ZnAl [Pm-3m] by DFT (PBE) -> density of states within about 0.2 eV of the Fermi level 0.375 states/eV per atom, mean Fermi velocity 16.93 10⁵ m/s, energy relative to the Cm structure 102.3 meV/atom
Ca3P2 [P-3m1] by r2SCAN meta-GGA -> formation energy -1.3 eV/atom; vs experiment: Ca3P2 (phase not stated): formation enthalpy -120 kcal/mol
NaLiTiCoO4 [Cm] by PW91 -> net magnetic moment 0.4 μB/atom
Sb2S3, nanosheet, biaxial strain ε∥ = -1% by BLYP+D3 -> electron affinity 4.6 eV
C3Si5 [Cmm2] by GFN1-xTB (tight binding) -> volume 13 Å³/atom
Sb3B5N8 [P3m1] by r2SCAN+D3(BJ)+SOC (remark: doubtful: it includes the strain energy of another functional's geometry) -> formation energy 0.1 eV/atom
SnPbSeTe [R3m] by rVV10 (remark: doubtful) -> lattice constant c 22.01 Å
Co3Ag [Pmmm], biaxial ε∥ = +1.5%, (001) plane by DFT (PBEsol) -> theoretical band gap 0.0 eV
Ru3Co2Cu [Pm], -2% uniaxial strain parallel to [010] by DFT (PBE) -> lattice constant a 4.514 Å, lattice constant b 2.581 Å, lattice constant c 6.454 Å, density 10.71 g/cm³, mean distance to the nearest neighbour 2.528 Å, shortest distance from Co to its first shell of neighbours 2.492 Å
Ti [P6/mmm] by DFT (PBE) -> density of states within about 0.2 eV of the Fermi level 0.996 states/eV per atom
mackinawite (FeS) by PET-OMat-S (machine-learned potential) (remark: doubtful: it includes the strain energy of another functional's geometry) -> formation energy -0.5 eV/atom; vs experiment: FeS (troilite, P-62c): formation enthalpy -0.5182 eV/atom (298.15 K)
InHF2 [P4/mmm] by DFT (PBE) -> hole mass (harmonic mean over directions) 0.602 m_e
Li2AgBi [Fm-3m] by r2SCAN+D3(BJ) -> density of states within about 0.2 eV of the Fermi level 0.269 states/eV per atom, mean Fermi velocity 7.212 10⁵ m/s
zinc-blende AlP by DFT (PBEsol) -> volume 21 Å³/atom
C15 ZrMo2 [Fd-3m], +1.6% uniaxial strain along [110] by PET-OMAD-S (machine-learned potential) -> volume 18 Å³/atom; vs experiment: unstrained ZrMo2 (Fd-3m): volume 18.15 Å³/atom (diffraction)
WTaTe4 [P-6m2] by rev-vdW-DF2 -> volume 26 Å³/atom